[PBEsol] LiNaAl2S4 [I-4, #82]: bulk modulus = 41 GPa
[EAM (force field)] Ta8Ag [I4/mmm]: shear modulus (Hill average) = 63.38 GPa, Young's modulus (Hill average) = 169.3 GPa, elastic constant C11 = 228.8 GPa, elastic constant C12 = 143.2 GPa, elastic constant C13 = 142.2 GPa, elastic constant C33 = 229.3 GPa
[HSEsol] Zr2Zn2GaSn [P-6m2]: calculated band gap = 0.00 eV
[LDA] Sc4SbTe4 [C2/m, #12], -3% uniaxial strain along [001], other dimensions held: density of states within about 0.2 eV of the Fermi level = 0.305 states/eV per atom, energy relative to the unstrained cell = 6.972 meV/atom, uniaxial stress, positive in tension = -3.029 GPa
[HSE06] InGa2Al2As5 [I-4m2, #119], +3% uniaxial strain along [110], other dimensions held (remark: without LO-TO splitting): highest zone-center phonon frequency = 373 cm-1
[PBEsol] Cu6In2N [Fm-3m, #225] (remark: without LO-TO splitting): highest zone-center phonon frequency = 389 cm-1
[r2SCAN] ordered CuGa0.5Al1.5 [P-4m2, #115]: resistivity from phonons at 300 K (in the basal plane) = 4.663 μΩ cm, resistivity from phonons at 300 K (along c) = 4.974 μΩ cm, electron-phonon coupling constant λ = 0.302, electrons' mean free path at 300 K = 21.05 nm
[PET-OMat-S (machine-learned potential)] La3Zn2Si [Cmmm]: volume = 26.3 Å³/atom
[WC] Ti3Ag [Pm-3n, #223], -1% biaxial strain in the (001) plane: calculated band gap = 0.00 eV
[r2SCAN+rVV10] Au2InGaSe2Te2 [C2, #5]: volume = 28.4 Å³/atom
[rMGGAC] Pb4CdTe5 [I4/mmm]: calculated band gap = 0.81 eV
[PET-OMat-S (machine-learned potential)] Zr2Ni4ZnAl [P-3m1, #164]: bulk modulus = 145 GPa
[LDA] C15 NbCo2, +2% uniaxial strain along [111]: volume = 12.1 Å³/atom; vs experiment: unstrained NbCo2 (Fd-3m): volume 12.95 Å³/atom (diffraction)
[LDA] MgAl2Te4 [R-3m, #166]: hole mass (harmonic mean over directions) = 1.226 m_e
[PBEsol] Sr3Lu2Ag2O5Se2 [I4/mmm], on the lattice of Sr3Sc2Ag2O5Se2: calculated band gap = 1.22 eV
[PBEsol] CaPt2Ge2 [I4/mmm, #139]: lowest optical phonon at the zone centre (negative if imaginary) = 28.73 cm⁻¹
[rVV10] BaSeSO6 [R3, #146]: density = 2.886 g/cm³, mean distance to the nearest neighbour = 1.695 Å, lattice constant a = 6.387 Å, mean distance from S to its 3 nearest neighbours = 1.474 Å, mean distance from Se to its 3 nearest neighbours = 1.676 Å
[PET-OMat-S (machine-learned potential)] Ni10SnSb [C2/m, #12]: formation energy = -0.08 eV/atom
[LDA] Nb2CrMn [Fm-3m, #225], -1% uniaxial strain along [001]: density of states within about 0.2 eV of the Fermi level = 0.791 states/eV per atom, mean Fermi velocity = 4.062 10⁵ m/s, energy relative to the unstrained cell = 1.722 meV/atom, uniaxial stress, positive in tension = -3.863 GPa
[PBE0] tetragonal zircon BiVO4 [I4_1/amd, #141], +1.6% uniaxial strain along [100], other dimensions held: calculated band gap = 4.70 eV
[PET-OMat-S (machine-learned potential)] Al2NP [P3m1, #156]: elastic constant C44 = 54.34 GPa, Poisson's ratio (Hill average) = 0.274, Vickers hardness (empirical estimate) = 9.060 GPa, longitudinal speed of sound in a polycrystal = 8.462 km/s, transverse speed of sound in a polycrystal = 4.720 km/s, elastic Debye temperature = 630.9 K
[PET-OMat-S (machine-learned potential)] ordered MgSe0.5S0.5 [P-4m2, #115], 3 + 3 superlattice: mean lattice thermal conductivity at 300 K = 11.73 W/(m K), lattice thermal conductivity across the c axis at 300 K = 13.74 W/(m K), lattice thermal conductivity along the c axis at 300 K = 7.701 W/(m K), mean lattice thermal conductivity at 300 K with a single isotope of each element = 12.33 W/(m K)
[BLYP] NiAuCu2 [R3m]: density of states within about 0.2 eV of the Fermi level = 0.642 states/eV per atom, mean Fermi velocity = 4.709 10⁵ m/s, spin polarisation near the Fermi level = -26.77 %, largest spin moment on one atom = 0.222 μB
[PBEsol] RuAl2 [Fddd], at 4 GPa: lattice constant a = 4.668 Å, lattice constant b = 7.911 Å, lattice constant c = 8.720 Å, density = 6.396 g/cm³, mean distance to the nearest neighbour = 2.551 Å, shortest distance from Ru to its first shell of neighbours = 2.551 Å; vs experiment: RuAl2 (Fddd): a = 4.716, b = 8.011, c = 8.788 Å (powder, X-ray Rietveld refinement, on the paper's own axes); RuAl2 (Fddd) at ambient pressure: density 6.206 g/cm³ (X-ray)